Calculated properties

Formula  Space group  System  Theory  Remark  Calculated energy band gap [eV]  experiment
Mg3Pd6Ag2Au  C2/m  -  optB88-vdW  -  0.00  -
PbSn2ZnS4  Cm  +3% biaxial strain in the (100) plane, other dimensions held  HSEsol  -  1.70  -
AgAuCuZn  Pmmm  on the lattice of RhAuCuZn  LDA  doubtful: it relaxed to a cell whose proportions differ from the given one's by over 8%  0.00  -
HfPt2  I4/mmm  -  HSEsol  -  0.00  -
ScAl3N4  Amm2  -  WC  -  2.77  -
GeHfO4  C2221  -  HSE03  -  5.92  -
TiAs  P6_3/mmc  at 5 GPa  LDA  -  0.00  -
TiNi2Al  P63/mmc  -  HSE06  -  0.00  TiNi2Al (Heusler, Fm-3m): band gap 0 eV (a metal, no gap)
Ga5P2Sb3  I-4m2  -  optB86b-vdW  doubtful: the gap is so narrow that the bands may be crossed or inverted  0.03  GaP0.40Sb0.60 (alloy, zinc blende, F-43m): band gap 1.04 eV (film, 300 K, spectroscopic ellipsometry)
BeHgZnTe3  Imm2  -  HSE06  -  1.64  -
Cd5ZnS4Se2  Cm  -  LDA  -  0.63  -
Cu2ZnSnS4  I-4  -  r²SCAN  -  0.47  -
Zr4AlN3  Pm-3m  -  LDA (VWN)  -  0.00  -
LaGa6Zn  P4/mmm  -  optB88-vdW  -  0.00  -
HfNbC2  R-3m  +1% biaxial strain in the (11-20) plane  LDA  -  0.00  -
MnCu2SnTe3Se  Cm  on the lattice of MgCu2SnTe3Se  HSE06  doubtful  0.64  -